Simulation summary

| crystal | space group | functional | volume [Å³ per atom] | expt. |
|---|---|---|---|---|
| Nb₂Se | C2/m | r2SCAN | 18.8 | volume = 18.51 Å³/atom (diffraction) |
| YHSe | P-6m2 | r²SCAN+D4 | 16.5 | - |
| Ba₂Ca₂Hg | I4/mmm | r2SCAN | 44.7 | - |
| Zn₂Si₂As₃P | Fmm2 | r²SCAN+D4 | 20.5 | - |
| CaSbIO₇ | Imma | r²SCAN+rVV10 | 13.8 | - |
| Sc₂NS | R-3m | PBEsol | 13.9 | - |
| TlPbCl₃ (thallium lead trichloride) | R3c | r²SCAN+rVV10 | 31.0 | - |
| Ag₃MoO₃F₃ | R3 | r2SCAN | 13.9 | - |
| Ho4Sn3S12 | R3c | r²SCAN+rVV10 | 22.4 | - |
| ScTe (scandium monotelluride) | P4/nmm | r²SCAN+rVV10 | 25.1 | ScTe (P63/mmc): volume = 24.71 Å³/atom (293 K, diffraction) |
| Li2HgO2 | I4/mmm | r²SCAN+D4 | 11.4 | - |
| Nb₂Ni₃Ge | P6₃/mmc | r2SCAN | 13.3 | - |
| SrYbIn₄ | P-6m2 | r2SCAN | 28.0 | - |
| PbSn₂Cl₆ | P2₁2₁2₁ | r²SCAN+rVV10 | 25.9 | - |
| ReO₃ (rhenium trioxide) | I4₁/amd | r2SCAN | 12.6 | ReO3 (Pm-3m): volume = 13.02 Å³/atom (diffraction) |
| ZnIBr | P3m1 | r²SCAN+rVV10 | 31.5 | - |
| CaPt₂Ga₇ | I4/mmm | r2SCAN | 18.3 | - |
| AgTaO3 | P4/mbm | HSE06 | 12.2 | AgTaO3 (R3c): volume = 12.10 Å³/atom (diffraction) |
| Sr₇W₄O₁₉ | C2/m | r2SCAN | 13.2 | - |
| CsKPt | P6₃/mmc | r²SCAN+rVV10 | 32.3 | - |
| Ni₂Pt₃ZnH₂ | P4/mmm | PBE | 10.9 | - |
| Pt4Si | P4/nmm | r2SCAN | 15.4 | - |
| HfZr₃Os₄ | I4/mmm | r2SCAN | 17.4 | - |
| HBO₂ (metaboric acid) | P2₁ | PBEsol | 6.8 | HBO2 (P21/c): volume = 8.87 Å³/atom (diffraction) |
| BaCaCl8 | C2/m | r²SCAN+rVV10 | 29.2 | - |
| Pt₃In₄ | P4/mmm | r2SCAN | 19.5 | - |
| Li₅Al₃Si₂P₂ | I-4m2 | HSE06 | 16.6 | - |
| LiMoIr₈ | P4/m | r2SCAN | 14.1 | - |
| O3-NaScO2 | R-3m | PBEsol | 11.6 | volume = 11.77 Å³/atom (diffraction) |
| Y₆Se₅ | C2/m | r2SCAN | 25.3 | - |
| La6LuIn | Fm-3m | r2SCAN | 33.8 | - |
| LiPt₂Be | P4/mmm | r2SCAN | 11.8 | - |